PBEsol gives a neutral O interstitial in hexagonal WC (space group P-6m2) (36-atom cell) a max. displacement of host atoms of 0.623 Å.
LDA predicts that rhombohedral BVCGe (space group R3m, no. 160) has an electronic density of states near the Fermi level (within about 0.2 eV) of 0.592 states/eV per atom and an average electron speed at the Fermi level of 2.458 10⁵ m/s.
PBEsol gives a neutral C vacancy (site 2 of 6) in SnSi5C6 (space group P3m1) (48-atom cell, from the pure elements) an energy of formation of 3.88 eV.
In the lab, undoped In2O3 (corundum (α), R-3c) shows an optical gap of 3.7 eV. r2SCAN gives Zr substituting for In in corundum-type In2O3 (space group R-3c) (1 in 12) a theoretical largest E<sub>g</sub> near the Fermi energy of 1.792 eV and a theoretical E<sub>gap</sub> (HOMO-LUMO) of 0.000 eV.
PBEsol gives a neutral Ba vacancy in BaTe2 (space group I4/mcm) (24-atom cell, Ba-rich) an energy of formation of 4.75 eV.
rev-vdW-DF2 gives a 2D form of tetragonal Fe<sub>2</sub>PBr (space group P4mm, no. 99) (layer count 2) an electronic density of states near the Fermi level (within about 0.2 eV) of 0.707 states/eV per atom, a spin polarization near E<sub>F</sub> of -19.14 % and a maximum atom-resolved spin moment of 2.262 μB.
When TiGa3 (tetragonal, I4/mmm) is measured, the band gap is 0 eV (a metal, no gap). r2SCAN predicts that cubic Ti-Ga compound TiGa<sub>3</sub> (space group Pm-3m, no. 221) has a theoretical energy band gap of 0.00 eV.
Stillinger-Weber (force field) gives trigonal ordered Hg<sub>0.5</sub>Zn<sub>0.5</sub>Se (space group P3m1, no. 156) a polycrystalline shear modulus in the Voigt-Reuss-Hill approximation of 22.50 GPa, a Young's modulus (Voigt–Reuss–Hill average) of 59.87 GPa, an elastic stiffness c11 of 100.4 GPa, an elastic stiffness c12 of 47.18 GPa, an elastic stiffness c13 of 38.57 GPa and an elastic stiffness c33 of 84.47 GPa.
As measured, Ba0.5Sr0.5TiO3 (alloy, Pm-3m) has an optical gap of 3.05 eV (film, spin-coated at 5500 rpm on Si(100), annealed 850 C, reflectance Tauc plot). PBEsol predicts that a niobium-for-titanium substitution in orthorhombic BaSrTi<sub>2</sub>O<sub>6</sub> (barium strontium titanium oxide) (space group Amm2, no. 38) (1 in every 8 substituted) has a theoretical largest E<sub>g</sub> near the Fermi energy of 1.867 eV and a theoretical E<sub>gap</sub> (HOMO-LUMO) of 0.000 eV.
PBE gives orthorhombic ordered Hg<sub>0.8</sub>Zn<sub>0.2</sub>Te (space group Imm2, no. 44) (remark: doubtful: it includes the strain energy of another functional's geometry) a formation energy from the elements of -0.17 eV atom⁻¹.
SevenNet-l3i5 (machine-learned potential) predicts that orthorhombic NbMoCo<sub>2</sub>Si<sub>2</sub> (niobium molybdenum cobalt silicide) (space group Pmn2<sub>1</sub>, no. 31) has a formation energy from the elements of -0.65 eV atom⁻¹.
In experiments on In2S3 (R-3c), the volume is 21.83 Å³/atom (diffraction). LDA gives epsilon-In<sub>2</sub>S<sub>3</sub> a mean atomic volume of 21.3 A^3/atom.